Compound; Space group; Method; Average volume per atom [Å^3/atom]; experiment
Ni2In-type Rb2S; -; DFT (r2SCAN); 32.7; Rb2S (Fm-3m): volume = 37.31 Å³/atom (diffraction)
CoHf2N2; I4/mmm, #139; DFT (r2SCAN); 11.6; -
Na3BN2; P2_1/c, #14; DFT (r2SCAN); 13.6; volume = 13.87 Å³/atom (diffraction)
wolframite-type NiMoO4; -; hybrid DFT (HSE06); 10.6; -
Zn2TiON2; Cmc2_1, #36; DFT (r2SCAN); 12.1; -
Ni2SnSi; Pbcm, #57; DFT (r2SCAN); 14.4; -
farringtonite-type Co3(PO4)2; -; r2SCAN+U+rVV10; 12.1; volume = 12.29 Å³/atom (diffraction)
V12FeGa3; Pmmm, #47; DFT (r2SCAN); 13.2; -
Ti2Ta3B6; Cmmm, #65; DFT (r2SCAN); 10.3; -
MgGaF5; C2/c; r2SCAN+rVV10; 11.6; -